We ran HSE12s on MnPt3Ni4 (P4/mmm) (-1% biaxial strain in the (001) plane) (remark: not the ground state) and found that its net spin moment is 1.2 μB/atom. When Ca2Ag2MnNi7 (#6) is calculated with DFT-r2SCAN, the net spin moment is 0.6 μB/atom. When Ni2CoCuIn2 (#156) (+3% biaxial strain in the (0001) plane, other dimensions held) is calculated with TM, the net spin moment is 0.2 μB/atom. When NpNi2Sn2 (#139) is calculated with DFT (LDA), the net spin moment is 0.4 μB/atom. We ran DFT-PBEsol on AgCo4 (#87) (+3% biaxial strain in the (001) plane) and found that its net spin moment is 1.3 μB/atom. We ran DFT-PBEsol on Co3Pt5 (#65) (spins ferromagnetic) and found that its net spin moment is 0.9 μB/atom. We ran DFT-HSE06 on Cu4P2O9 (#62) and found that its net spin moment is 0.1 μB/atom. Experiment gives Ni2MnGa (Fm-3m) at ambient pressure a saturation moment per atom of 1.05 μB. We ran DFT-PBEsol on Ni2MnGa (I4/mmm) (at 10 GPa) and found that its net spin moment is 1.0 μB/atom. We ran DFT-HSE06 on Cr2O3 (#71) (spins parallel) and found that its net spin moment is 1.2 μB/atom. When FeSbO4 (I41md) (-1.2% biaxial strain in the (001) plane) is calculated with DFT-r2SCAN, the net spin moment is 0.0 μB/atom. When FeCuGa2 (P4/mmm) (+2.4% uniaxial strain along [001]) is calculated with DFT-PBEsol, the net spin moment is 0.4 μB/atom. In the lab, Fe3C (cementite, Pnma) shows a saturation moment per atom of 1.2 μB (291 K, average per Fe atom at 18 C). We ran AM05 on Fe3C (#167) (spins up-up-down) and found that its net spin moment is 0.3 μB/atom. When B2 NiMn (Pm-3m) is calculated with DFT (LDA), the net spin moment is 2.1 μB/atom. We ran PBE0 on BaFeSeO6 (C2) (spins up-up-down-down) and found that its net spin moment is 0.0 μB/atom. When TiV2SSe5 (#156) is calculated with SCAN+rVV10, the net spin moment is 0.2 μB/atom. When DyPtSb (#119) is calculated with MGGAC, the net spin moment is 0.0 μB/atom. We ran DFT-PBEsol on CoPdNi4 (#12) (+3% uniaxial strain along [100]) and found that its net spin moment is 0.8 μB/atom. We ran DFT-HSE06 on FeCoSi (#156) (+2% biaxial strain in the (11-20) plane) and found that its net spin moment is 1.1 μB/atom. We ran DFT-HSE06 on Rh2NiAg3 (#12) and found that its net spin moment is 0.5 μB/atom. We ran DFT-HSE06 on Ni7Pd2 (#189) (remark: doubtful: the cell isn't fully relaxed) and found that its net spin moment is 0.8 μB/atom. When Cd2FeHgTe4 (#25) (+0.75% uniaxial strain along [010]) is calculated with HISS, the net spin moment is 0.0 μB/atom. When RbMnBi (#129) is calculated with PBEsol+SOC (remark: not the ground state), the net spin moment is 1.5 μB/atom. We ran TM on C4H16Cl4FeN2 (#14) (at 2 GPa) and found that its net spin moment is 0.1 μB/atom. We ran DFT-PBEsol on MnS (#136) and found that its net spin moment is 0.0 μB/atom. We ran SCAN on CoIr3Ga4 (#229) and found that its net spin moment is 0.1 μB/atom. We ran DFT-PBEsol on TiMnAs (#189) and found that its net spin moment is 0.1 μB/atom. When CrRhPd6 (#123) is calculated with r2SCAN+rVV10 (remark: doubtful), the net spin moment is 0.0 μB/atom. Experimentally, FePd3 (Pm-3m) has a saturation moment per atom of 1.09 μB (experimental moment per formula unit). When L12 FePd3 (spins ferromagnetic) is calculated with MS1, the net spin moment is 1.1 μB/atom. When unstrained UPSe (I4/mmm) is measured, the saturation moment per atom is 0.3433 μB (5 K, spontaneous moment from easy-axis magnetisation). We ran PBEsol+SOC on UPSe (P4/nmm) (+2.4% uniaxial strain along [001]) and found that its net spin moment is 0.5 μB/atom. When Co3Ni (P-6m2) is calculated with DFT-PBEsol, the net spin moment is 1.4 μB/atom. When RbCrTe2O8 (#147) is calculated with LDA+U, the net spin moment is 0.2 μB/atom. We ran v2-sregTM on Co5Si3 (#65) (on the lattice of Co5Ge3) and found that its net spin moment is 0.1 μB/atom.